First-principles data

| compound | space group | system | observed | method | remark | result |
|---|---|---|---|---|---|---|
| hexagonal BeAl | P-6m2 | - | - | LDA | - | density of states N(E) averaged over approximately EF ± 0.2 eV 0.390 states/eV per atom; mean Fermi velocity ⟨vF⟩ 11.28 10⁵ m/s |
| monoclinic NaCoZr2F11 | C2/m | - | - | PBEsol | - | largest atomic spin magnetic moment 2.643 μ_B |
| zinc-blende aluminium antimonide | - | - | smallest direct gap = 2.22 eV (zincblende, 298 K, electroreflectance) | HSE06@PBE | - | theoretical direct band gap 2.199 eV |
| orthorhombic Rb2VOF4 | Cmcm | - | - | r2SCAN | - | largest atomic spin magnetic moment 1.030 μ_B |
| rhombohedral HfWTi3C5 | R3m | - | - | r2SCAN | - | density of states N(E) averaged over approximately EF ± 0.2 eV 0.204 states/eV per atom |
| CsCl-type TaRu | - | - | volume = 16.19 Å³/atom (diffraction) | PBEsol | - | volume per atom 15.5 Å3/atom |
| orthorhombic CuGaO2 (copper(I) gallium oxide) | Cmc2_1 | +1.6% strain applied along the [001] axis | - | rev-vdW-DF2 | doubtful | density of states N(E) averaged over approximately EF ± 0.2 eV 0.169 states/eV per atom |
| hexagonal Sc2InAlO6 | P-6m2 | - | - | revPBE | - | theoretical direct band gap 2.895 eV |
| trigonal Al2NP | P3m1 | - | - | SevenNet-0 (machine-learned potential) | - | formation enthalpy -0.73 eV per atom |
| monoclinic Hf4AgZnAl6 | C2/m | - | - | PW91 | - | density of states N(E) averaged over approximately EF ± 0.4 eV 0.562 states/eV per atom |
| hexagonal PNbS4 | P-6m2 | - | - | PBE+D3(BJ) | - | formation enthalpy -0.48 eV per atom |
| hexagonal Ge3Si | P6_3mc | [0001], [1-100] shear strain component = +1.5% | - | PBEsol | - | mean distance to the closest neighbouring atom 2.423 Å; min. Si–1NN distance 2.415 Å; longest Si bond length in the first coordination shell 2.425 Å |
| rhombohedral LuAlO3 (lutetium orthoaluminate) | R3c | (0001) biaxial strain, ε = -0.8% | - | HSE06@PBE | - | theoretical Eg 7.24 eV |
| orthorhombic Ca2TiSnO6 | Pmm2 | - | - | PBE | - | formation enthalpy -2.60 eV per atom |
| α-Bi2Pd | C2/m | started as C2/m | band gap = 0 eV (α, a metal, no gap) | r2SCAN+rVV10 | - | theoretical Eg 0.00 eV |
| orthorhombic HfTi2N3 | Immm | -2.4% strain applied along the [100] axis | - | PET-OMat-S (machine-learned potential) | - | total energy per atom referenced to zero strain 7.065 meV atom⁻¹; uniaxial stress σ (positive in tension) -9.203 GPa |
| Cd2SeS | P-4m2 | +2% uniaxial strain along [100], other dimensions held | - | PBEsol | - | lowest q = 0 optical phonon frequency ν_opt (minus sign if imaginary) 47.30 1/cm |
| monoclinic PdNiGe2 | P2_1/m | (001) biaxial strain, ε = +1% | - | PET-MAD-S 1.6 (machine-learned potential) | - | total energy per atom referenced to zero strain 1.585 meV atom⁻¹; ⟨σ∥⟩ (tension positive) 1.692 GPa |
| RbLuO2 | R-3m | - | - | PET-MAD-S 1.6+D3(BJ) (machine-learned potential) | without LO-TO splitting | highest phonon wavenumber at q = 0 (without LO–TO splitting) 472 1/cm |
| ZrTi3O8 | C222 | +3% biaxial strain in the (010) plane | - | LDA+U | - | total energy per atom referenced to zero strain 21.49 meV atom⁻¹; ⟨σ∥⟩ (tension positive) 9.528 GPa |
| TaWTe4 | P-6m2 | -3% biaxial strain in the (0001) plane | - | LDA (VWN) | - | density of states N(E) averaged over approximately EF ± 0.2 eV 0.725 states/eV per atom |
| monoclinic Ga2B3N3As2 | Cm | pressurized to 2 GPa | - | PBE | - | longest B bond length in the first coordination shell 1.678 Å; volume strain εV -1.260 % |
| In3Al5N8 | Cm | - | - | PBE | - | direction-averaged hole mass mh (harmonic mean) 0.621 m_0 |
| tetragonal W3MoO12 | I4mm | pressurized to 12 GPa | - | MACE-MPA-0 (machine-learned potential) | - | volume per atom 13.6 Å3/atom |